cubic barium stannate (Pm-3m), +1.5% uniaxial deformation along [110], cell otherwise fixed; LAK; theoretical smallest direct gap: 2.249 eV [measured: unstrained BaSnO3 (cubic perovskite, Pm-3m): smallest direct gap 3.1 eV (single crystal, optical transmission)]
Al2CTe (R3m); DFT-r2SCAN; hole mass (harmonic mean over directions): 0.284 m_e
Sr2HfSnO6 (P4/mmm), under 5 GPa pressure; BLYP; mean electron mass: 0.32 electron masses
CaMnO2 (I41/amd); DFT-PBE; lattice constant a: 6.545 Å; lattice constant c: 9.288 Å; density: 4.241 g/cm³; mean distance to the nearest neighbour: 2.290 Å
ordered Mg0.5Zn0.5Se (P3m1), +1% uniaxial deformation along [1-100]; PBEsol+U; volume: 24.4 Å³ per atom
rock-salt InAs (Fm-3m), -0.8% biaxial strain in the (111) plane; SCAN; volume: 22.5 Å³ per atom [measured: unstrained InAs (F-43m): volume 27.79 Å³/atom (diffraction)]
ScAlN2 (P4/mmm), +2.4% biaxial strain in the (100) plane, other dimensions held; DFT-HSE06; theoretical band gap: 1.81 eV
fcc copper; DFT (LDA); density of states at the Fermi level: 0.289 states/eV per atom; mean Fermi velocity: 11.13 10⁵ m/s
In3B2PSb4 (R3m); MACE-MPA-0 (machine-learned potential); volume: 26.6 Å³ per atom
lead chloride, ultrathin sheet; HSE06@PBE; theoretical band gap: 3.96 eV
ordered TaS0.5Se1.5 (Cm); TPSS (remark: doubtful: it includes the strain energy of another functional's geometry); energy relative to the Pm order: -0.614 meV/atom
ordered In0.5Ga0.25Al0.25N (Cm), ε_biax = +2.4% in the (001) plane; DFT-PBEsol; lattice constant a: 12.63 Å; lattice constant b: 3.406 Å; lattice constant c: 11.49 Å; density: 5.921 g/cm³; mean distance to the nearest neighbour: 1.992 Å; shortest distance from N to its first shell of neighbours: 1.889 Å
NiPS3 (C2/m), +1% uniaxial strain along [100]; PBE+D3(BJ); net moment: 0.00 μB per atom
vanadium dioxide (I41/amd); WC; net moment: 0.33 μB per atom
Na2PdAgF6 (Fm-3m); vdW-DF-cx; density of states within about 0.2 eV of the Fermi level: 0.367 states/eV per atom
InAl2P3 (P3m1); DFT-PBE; elastic constant C33: 147.6 GPa; elastic constant C44: 35.75 GPa; Poisson's ratio (Hill average): 0.269; Vickers hardness (empirical estimate): 6.144 GPa; longitudinal speed of sound in a polycrystal: 6.335 km/s; transverse speed of sound in a polycrystal: 3.563 km/s
ScIn2AlO6 (R3), under 5 GPa pressure; DFT-PBE; theoretical smallest direct gap: 3.219 eV
Co3NiSi8 (Pmmm), +2% biaxial strain in the (001) plane; PET-OMAD-S (machine-learned potential); energy relative to the unstrained cell: 9.532 meV/atom; mean in-plane stress, positive in tension: 5.644 GPa
wurtzite GaSb (P63mc); DFT (LDA) (remark: without LO-TO splitting); top optical phonon: 229 cm⁻¹ [measured: GaSb (zinc blende, F-43m): highest zone-centre phonon 225.6 cm⁻¹ (Raman scattering)]
ZrSi7C8 (P3m1); GFN1-xTB (tight binding); volume: 12.0 Å³ per atom
NbWSe4 (P-6m2), constrained to the NbWS4 lattice; rev-vdW-DF2; theoretical band gap: 0.00 eV
cubic cesium lead fluoride (Pm-3m), ε_biax = -1% in the (001) plane; WC; energy relative to the unstrained cell: 1.432 meV/atom; mean in-plane stress, positive in tension: -1.043 GPa
ScCu2 (I4/mmm), under 10 GPa pressure; RPBE; lowest optical phonon at the zone centre (negative if imaginary): 193.6 cm⁻¹
ordered InSe0.75S0.25 (P-6m2); PBE+D3(BJ); volume: 28.5 Å³ per atom
Li3Al2Bi2 (C2/m), ε_biax = -2.4% in the (100) plane; DFT-PBEsol; lattice constant a: 16.96 Å; lattice constant b: 4.416 Å; lattice constant c: 4.261 Å; density: 5.251 g/cm³; mean distance to the nearest neighbour: 2.793 Å; shortest distance from Bi to its first shell of neighbours: 2.761 Å
ReMoS2Se2 (P3m1); PBE+D3(BJ); volume: 18.1 Å³ per atom
LiGaS2 (Fdd2); PET-OMat-S+D3(BJ) (machine-learned potential); energy relative to the Pmn21 order: -92.39 meV/atom
alpha-arsenic; WC; volume: 21.0 Å³ per atom [measured: volume 21.53 Å³/atom (diffraction)]
Cd2SSe (P3m1), +2.25% biaxial strain in the (11-20) plane, other dimensions held; DFT-PBEsol (remark: doubtful); energy relative to the unstrained cell: 9.353 meV/atom
indium tantalate (Cmmm), (100) biaxial strain, ε∥ = +2%, ε⊥ = 0; PBE0@PBE; theoretical band gap: 4.92 eV
Li8WO6 (R-3), -3% biaxial strain in the (0001) plane; DFT-PBEsol; lattice constant a: 5.209 Å; lattice constant c: 15.65 Å; density: 4.544 g/cm³; mean distance to the nearest neighbour: 1.871 Å; shortest distance from Li to its first shell of neighbours: 1.815 Å; longest distance from Li to its first shell of neighbours: 2.530 Å
SnBiSbTe4, ultrathin sheet, +3% in-plane uniaxial strain perpendicular to the shortest lattice vector; HSE06@PBE; theoretical smallest direct gap: 1.030 eV